Calculated properties

Formula & Symmetry & Case & Theory & Result & experiment \\
\hline
SrLaNiO4 & I4mm & (100) surface, 7.6 Å film & PBEsol & net moment 0.1 μB per atom & - \\
CuNiSbS3 & P212121 & - & HSE06 & lattice constant a 5.053 Å; lattice constant b 7.431 Å; lattice constant c 12.50 Å; density 4.814 g/cm³; mean distance to the nearest neighbour 2.278 Å; shortest distance between two atoms 2.220 Å & a = 4.9, b = 7.422, c = 12.508 Å (X-ray diffraction, on the paper's own axes), density 4.966 g/cm³ (lapieite, calculated from X-ray cell) \\